Sc4ZrAg5 [P4/mmm] by HSE06 => calculated E$_{gap}$ 0.0 eV
MgVRu$_2$(110) surface [P4/mmm], film 6.3 angstroms in thickness by HISS (remark: doubtful) => D(E) averaged from about 0.2 eV below to about 0.2 eV above E$_F$ 0.541 states/eV per atom
Ta2NbW2Mo4 [C2/m], (100) surface, 12.8 Å film by r²SCAN => calculated E$_{gap}$ 0.0 eV
Hf2Sn3Se10 [C2/m], sheet, 2 layers by HSE03 (remark: doubtful) => calculated E$_g$^dir 0.766 eV
LaPdIn$_2$ [Cmcm] by SevenNet-0 (machine-learned potential) (remark: doubtful: it relaxed to a cell whose proportions differ from the given one's by over 8%) => average volume per atom 24 Å³/atom; vs measured: volume 23.24 Å³/atom (diffraction)
GeRhTe3 [R-3], sheet, 1 layer by rMS-RPBEl (remark: doubtful: it includes the strain energy of another functional's geometry) => formation energy per atom -0.3 eV per atom
InAl$_2$As$_3$ [Cc] by PBEsol => average volume per atom 24 Å³/atom
Cu$_{10}$In$_5$B$_5$Se$_{18}$Br$_2$ [P1], long dopant–dopant distance by LDA (remark: doubtful: it includes the strain energy of another functional's geometry) => defect pairing energy (negative when pairing is favourable) -0.722 eV
NbAuAl [P6$_3$/mmc] by PBEsol => lowest optical phonon frequency at Γ (imaginary shown as negative) 70.70 cm-1
elpasolite-type K$_2$LiFeF$_6$ [Fm$\bar{3}$m], Cl$_{F}$ center, substituted fraction x = 1/24 by r²SCAN-L (remark: doubtful: it includes the strain energy of another functional's geometry) => substitutional energy 2.6 eV
cryolite-type sodium hexafluoroferrate, Mn$_{Fe}$ center, substituted fraction x = 1/4 by HSE12s (remark: doubtful) => calculated widest DOS gap near the Fermi level E$_F$ 4.873 eV
Y$_2$ScGa$_6$(10$\bar{1}$0) surface [P6/mmm], film 6.3 angstroms in thickness by PBEsol => work function Φ 4.3 eV
W3Cr [Fm-3m], (110) surface, 4.4 Å film by LDA => calculated E$_{gap}$ 0.0 eV
Ga$_3$Al$_2$P$_4$Sb(010) surface [Cm], film 5.9 angstroms in thickness by HSE06 => surface energy per unit area 0.8 J m⁻²
NiV2F12 [P-1] by HSE06 => maximum local spin moment 1.794 μ_B
Pd3CuGa2 [P4/mmm], (110) surface, 6.6 Å film by HSE06 => calculated E$_{gap}$ 0.0 eV
HfFeGe [P4/nmm] by N12 (remark: doubtful: it includes the strain energy of another functional's geometry) => formation energy per atom -0.7 eV per atom
W$_4$Al$_3$InO$_{16}$ [P$\bar{1}$] by AM05 (remark: doubtful: it includes the strain energy of another functional's geometry) => formation energy per atom -2.2 eV per atom
CaNi$_2$Cu$_4$(100) surface [I4/mmm], film 9.3 angstroms in thickness by PBEsol => surface energy per unit area 1.6 J m⁻²
silver aluminum telluride [P$\bar{4}$m2] by LDA => average volume per atom 29 Å³/atom; vs measured: AgAlTe2 (I-42d): volume 29.31 Å³/atom (diffraction)
BaRuO3 [P63mc] by r²SCAN => formation energy per atom -2.0 eV per atom
Hg2Mg2Zn2SSe5 [Cm] by MGGAC => calculated E$_{gap}$ 1.9 eV
NbRu$_2$Al [Fm$\bar{3}$m], Ge$_{Al}$ center, substituted fraction x = 1/8 by PBEsol => substitutional energy 0.8 eV
epsilon-indium monoselenide, Mo$_{In}$ center (site 2 of 2), substituted fraction x = 1/16 by PBEsol (remark: doubtful: the moment doesn't fit the electron count, so bands are partly filled on this k-mesh) => net spin magnetic moment per cell 1.108 μ_B, maximum local spin moment 1.173 μ_B
ordered CdS$_{0.75}$Se$_{0.25}$ [P$\bar{4}$m2], neutral v$_{S}$ center (site 2 of 2), 32-atom supercell, referenced to the pure elements by HSE06 (remark: doubtful: it includes the strain energy of another functional's geometry) => formation enthalpy 3.0 eV
CaPdBi [F-43m], (110) surface, 11.8 Å film by optB88-vdW => work function Φ 3.6 eV
Ir$_3$InAl$_2$ [P4/mmm], neutral N$_{i}$ center, supercell size: 24 atoms by LDA => D(E) averaged from about 0.4 eV below to about 0.4 eV above E$_F$ 0.285 states/eV per atom
ZnInNO [Pmc2$_1$], neutral v$_{O}$ center, supercell size: 32 atoms by r²SCAN => average nearest-neighbor outward relaxation at the defect site -0.050 angstrom, maximum displacement of a host atom from its unrelaxed position 0.237 angstrom
TiSnS$_2$Se$_2$ [Cm], As$_{S}$ center (site 3 of 3), substituted fraction x = 1/12 by r²SCAN => substitutional energy 1.6 eV
Zr$_5$Sc$_3$Fe$_2$Co$_6$ [C2] by r²SCAN => average nearest-neighbor distance around Sc (CN = 8) 2.758 angstrom, average nearest-neighbor distance around Zr (CN = 8) 2.747 angstrom
Ir$_2$Ni [Pnma], neutral v$_{Ni}$ center, supercell size: 24 atoms by r²SCAN => D(E) averaged from about 0.4 eV below to about 0.4 eV above E$_F$ 1.284 states/eV per atom
ordered Ga$_{0.5}$Al$_{0.5}$Te [P$\bar{6}$m2], Si$_{Ga}$ center, substituted fraction x = 1/8 by r²SCAN (remark: doubtful: it includes the strain energy of another functional's geometry) => substitutional energy 1.9 eV